When Hf2Ga (I4/mcm) is calculated with DFT-PBEsol, the elastic modulus C33 is 209.8 GPa, the elastic modulus C44 is 91.98 GPa, the ν_H is 0.275, the polycrystalline longitudinal sound velocity is 4.202 km s⁻¹, the transverse sound velocity v_t of the polycrystalline aggregate is 2.342 km s⁻¹ and the Debye temperature Θ_D from the average sound velocity is 290.6 K.
We ran DFT-PBEsol on Mo3W (Fm-3m, #225) and found that its crystal density is 12.68 g/cm3, its average nearest-neighbour interatomic distance is 2.717 Å, its lattice parameter along the a axis is 6.276 Å, its average nearest-neighbor distance around Mo (CN = 8) is 2.717 Å and its average nearest-neighbor distance around W (CN = 8) is 2.717 Å.
We ran DFT-PBE on HgS (P63/mmc) and found that its N(E) within ~0.2 eV of E_F is 0.216 states/eV per atom and its ⟨v_F⟩ is 4.213 10⁵ m/s.
When B2AsN (P-4m2, #115) is calculated with PET-OMAD-S (machine-learned potential), the transverse sound velocity v_t of the polycrystalline aggregate is 5.288 km s⁻¹ and the Debye temperature Θ_D from the average sound velocity is 822.4 K.
We ran DFT-r2SCAN on VTa2C3 (P-3m1, #164) and found that its formation energy per atom is -0.65 eV atom⁻¹.
When antifluorite Na2Se is calculated with DFT-PBEsol, the lattice parameter along the a axis is 6.771 Å, the crystal density is 2.674 g/cm3, the average nearest-neighbour interatomic distance is 2.932 Å, the shortest Na nearest-neighbour distance is 2.932 Å and the longest Na–neighbour distance in the first coordination sphere is 2.932 Å. When Na2Se (Fm-3m) is measured, a = 6.823 Å (antifluorite) and the density is 2.58 g/cm³ (CaF2 type).
When HfMoN2 (P-6m2) is calculated with DFT-r2SCAN, the N(E) within ~0.2 eV of E_F is 0.218 states/eV per atom, the ⟨v_F⟩ is 2.275 10⁵ m/s, the ħω_p (directional average) is 1.548 eV, the intraband plasma frequency ω_p (E ∥ ab) is 1.788 eV, the Drude plasma frequency for light polarized along c is 0.891 eV and the orientationally averaged ρλ figure of merit is 46.59 10⁻¹⁶ Ω m².
We ran WC on zinc-blende CdS (F-43m, #216) and found that its V/N is 24.7 Å³ per atom. Measurements on it find a volume of 24.81 Å³/atom (diffraction).
When Rb (Im-3m) is calculated with optB88-vdW, the V/N is 71.2 Å³ per atom. As measured, Rb (Im-3m) has a volume of 88.23 Å³/atom (77 K, diffraction).
When GaAl2N3 (P3m1, #156) (-3% equibiaxial strain in (0001)) is calculated with PET-OMAD-S+D3(BJ) (machine-learned potential), the strain energy per atom is 28.98 meV per atom and the average in-plane stress (tensile positive) is -15.26 GPa.
We ran DFT-PBEsol on GaAl2PSb2 (Cm, #8) and found that its frequency of the lowest Γ-point optical mode (negative values denote imaginary frequencies) is 59.08 1/cm, its mean κ_lat (T = 300 K) is 21.11 W/mK and its average κ_L at 300 K (isotopically pure) is 21.51 W/mK.
When Hf2Ge (I4/mcm, #140) is calculated with PET-OMAD-S (machine-learned potential), the V/N is 18.8 Å³ per atom.
When ScAgSe2 (P-3m1) (+0.75% biaxial strain in the (0001) plane) is calculated with DFT-PBEsol (remark: without LO-TO splitting), the top zone-centre optical mode is 256 1/cm.
When 1T-SnS2 (-0.5% equibiaxial strain in (0001)) is calculated with PBE+D3, the CBM effective mass is 0.43 m_0.
When CaCN2 (C2/m, #12) is calculated with DFT-PBEsol, the elastic modulus C11 is 103.0 GPa, the elastic modulus C12 is 38.43 GPa, the elastic modulus C13 is 56.80 GPa, the elastic modulus C33 is 212.6 GPa and the elastic modulus C44 is 6.71 GPa.
We ran DFT-PBEsol on YCu (R-3m, #166) and found that its V/N is 20.1 Å³ per atom.
We ran DFT-PBEsol on bcc Li and found that its elastic modulus C44 is 10.72 GPa and its ν_H is 0.359. Experimentally, it has a C44 of 8.89 GPa (bcc, single crystal, 298 K, adiabatic) and a Poisson's ratio of 0.359 (bcc).
When NaSbN2 (R-3m, #166) is calculated with SCAN, the CBM effective mass is 0.21 m_0.
When ScGaAl2N4 (P4mm) is calculated with PET-MAD-S 1.6 (machine-learned potential) (remark: without LO-TO splitting), the top zone-centre optical mode is 779 1/cm.
When In2AlSb3 (I-4m2, #119) is calculated with GW (G0W0@PBEsol), the computed energy gap is 0.77 eV.
We ran optB88-vdW on HfSiC2 (P3m1) and found that its CBM effective mass is 0.37 m_0.
When Li2O (Fm-3m) is calculated with PBE0@PBE, the computed minimum direct band gap is 7.794 eV.
When zinc-blende BeTe is calculated with DFT-PBE, the V/N is 22.7 Å³ per atom.
We ran GW (G0W0@LDA) on K2S (Fm-3m, #225) (ε_[111] = +1%, uniaxial) and found that its computed minimum direct band gap is 4.293 eV.